DFT results

According to DFT-HSE06, B1 Cu2 In1 S4 (space group I-4, no. 82) (remark: doubtful: it includes the strain energy of another functional's geometry) has an enthalpy of formation of -0.51 eV per atom. At the r2SCAN+SOC level, the zirconium silicide Zr$_{3}$Si (space group Pm-3n, no. 223) shows an enthalpy of formation of -0.36 eV per atom. When Zr3Si (P42/n) is measured, the formation enthalpy is -52 kcal/mol (single crystal, 298.15 K). According to DFT-HSE06, the strontium indium germanide SrInGe (space group C2/m, no. 12) (remark: doubtful: it includes the strain energy of another functional's geometry) has an enthalpy of formation of -0.50 eV per atom. According to LAK, intermetallic Ir$_{5}$LiAl$_{4}$ (space group P4/mmm, no. 123) (remark: doubtful: it includes the strain energy of another functional's geometry) has an enthalpy of formation of -0.93 eV per atom. According to optB86b-vdW, the calcium cadmium silicide CaCdSi (space group P6$_{3}$/mmc, no. 194) has an enthalpy of formation of -0.37 eV per atom. According to DFT-HSE06, the tin hafnium oxide SnHfO$_{3}$ (space group R3m, no. 160) (initially R3c) (remark: doubtful: it includes the strain energy of another functional's geometry) has an enthalpy of formation of -2.54 eV per atom. According to DFT-HSE06, PbCdSnSe3 (space group P3m1) has an enthalpy of formation of -0.53 eV per atom. According to DFT-HSE06, cubic Laves phase YIr$_{2}$ has an enthalpy of formation of -0.89 eV per atom. Experiment gives it a formation enthalpy of -178 kJ/mol, or -0.616 eV per atom (give or take 0.029, by direct-synthesis calorimetry). At the DFT-r2SCAN level, the lithium gold fluoride LiAuF$_{4}$ (space group I4/mcm, no. 140) shows an enthalpy of formation of -1.87 eV per atom. At the vdW-DF-cx level, Au2 Ca1 S4 Si1 (space group Pmn2$_{1}$, no. 31) (remark: doubtful: it includes the strain energy of another functional's geometry) shows an enthalpy of formation of -0.76 eV per atom. According to RPA@r2SCAN, the ruthenium rhodium phosphide RuRhP (space group F-43m, no. 216) has an enthalpy of formation of -0.46 eV per atom. According to rev-vdW-DF2, the niobium titanium tin sulfide Nb$_{2}$TiSnS$_{8}$ (space group P-1, no. 2) has an enthalpy of formation of -1.02 eV per atom. According to DFT (LDA), the lead hafnium oxide PbHfO$_{3}$ (space group R3c, no. 161) (remark: doubtful: it includes the strain energy of another functional's geometry) has an enthalpy of formation of -2.92 eV per atom. According to DFT-r2SCAN, intermetallic MgAu$_{2}$ZnSn (space group P3m1, no. 156) has an enthalpy of formation of -0.29 eV per atom. According to DFT-HSE06, Ge2 Lu2 O7 (space group C2/m, no. 12) has an enthalpy of formation of -2.70 eV per atom. According to DFT-PBEsol, Ba3AsCl3 (space group Pm-3m) has an enthalpy of formation of -2.07 eV per atom. According to PET-MAD-S 1.6 (machine-learned potential), Ca2Cu3Si (space group R-3m) has an enthalpy of formation of -0.20 eV per atom. At the DFT-PBEsol level, intermetallic TaW$_{2}$Nb$_{2}$ (space group I4/mmm, no. 139) shows an enthalpy of formation of -0.07 eV per atom. At the DFT-HSE06 level, intermetallic Pt$_{5}$Ni (space group P4/mmm, no. 123) (remark: doubtful) shows an enthalpy of formation of -0.17 eV per atom. At the DFT-PBEsol level, the vanadium hafnium niobium carbide VHfNbC$_{3}$ (space group P-3m1, no. 164) shows an enthalpy of formation of -0.68 eV per atom. According to r2SCAN+D3(BJ), rock-salt AlAs has an enthalpy of formation of -0.28 eV per atom. When AlAs (zincblende, F-43m) is measured, the formation enthalpy is -116.3 kJ/mol (300 K). According to SevenNet-0 (machine-learned potential), intermetallic Ca$_{4}$LaY$_{3}$Zn$_{4}$ (space group Cm, no. 8) has an enthalpy of formation of -0.19 eV per atom. At the SCAN+rVV10 level, intermetallic Ta$_{2}$V$_{3}$Cr (space group R-3m, no. 166) shows an enthalpy of formation of -0.11 eV per atom. According to N12, C1 In2 N1 Ti6 (space group Fm-3m, no. 225) has an enthalpy of formation of -0.75 eV per atom. At the DFT-r2SCAN level, the scandium vanadium boride ScV$_{2}$B$_{6}$ (space group P6/mmm, no. 191) shows an enthalpy of formation of -0.82 eV per atom. At the DFT-PBEsol level, the cadmium silver rhodium hydride CdAgRhH$_{6}$ (space group F-43m, no. 216) shows an enthalpy of formation of 0.02 eV per atom. At the DFT (LDA) level, double perovskite Sr$_{2}$AlTaO$_{6}$ (space group Fm-3m, no. 225) shows an enthalpy of formation of -3.48 eV per atom. According to r2SCAN+D3(BJ)-ATM, Au1 Cs1 O8 Se2 (space group P-1, no. 2) (remark: doubtful: it includes the strain energy of another functional's geometry) has an enthalpy of formation of -0.80 eV per atom. At the RPA@r2SCAN level, the rubidium cesium calcium hydride RbCsCaH$_{4}$ (space group I4mm, no. 107) shows an enthalpy of formation of -0.44 eV per atom. At the AM05 level, C2 Ge1 Pb5 (space group P3m1, no. 156) (remark: doubtful: it includes the strain energy of another functional's geometry) shows an enthalpy of formation of 0.82 eV per atom. At the DFT-PBEsol level, the gold indium selenide AuInSe$_{2}$ (space group C2, no. 5) shows an enthalpy of formation of -0.26 eV per atom. According to DFT-HSE06, HgMg3S3Se (space group R3m) has an enthalpy of formation of -1.20 eV per atom.